Calculated properties

When monoclinic CoNi3GeSi3 (Pm, #6) (at a pressure of 6 GPa) is calculated with DFT-PBEsol, the lattice constant a is 5.155 Å, the lattice constant b is 3.221 Å, the lattice constant c is 5.622 Å, the density is 6.971 g/cm³, the mean distance to the nearest neighbour is 2.255 Å and the shortest distance from Ge to its first shell of neighbours is 2.292 Å. We ran DFT-r2SCAN on Bi2Se (P-3m1) (remark: doubtful) and found that its density of states within about 0.4 eV of the Fermi level is 0.440 states/eV per atom. When cubic K2SeBr6 (Fm-3m, #225) (+1% biaxial strain in (001), no Poisson relaxation) is calculated with PET-OMAD-S (machine-learned potential), the energy relative to the unstrained cell is 0.565 meV/atom and the mean in-plane stress, positive in tension is 0.286 GPa. We ran PW91 on cubic Ni3Pt (Pm-3m, #221) (at the lattice parameters of Ni3Fe) and found that its net magnetic moment is 0.45 μB/atom. In the lab, unstrained Ni3Pt (Cu3Au type (L1_2), ordered, Pm-3m) shows a saturation moment per atom of 0.38 μB (annealed, ordered; extrapolated to 0 K). When monoclinic ScInSi2O7 (C2, #5) is calculated with DFT-HSE06, the theoretical band gap is 5.24 eV. When ZrNb3Si4 (Pm) (at 2 GPa) is calculated with DFT-PBE, the density of states within about 0.2 eV of the Fermi level is 0.535 states/eV per atom. When an ultrathin sheet of InSe is calculated with rSCAN, the ionization energy is 6.26 eV. We ran revPBE+D3 on rutile GeO2 and found that its volume is 9.9 Å³/atom. Experiment gives it a volume of 9.23 Å³/atom (diffraction).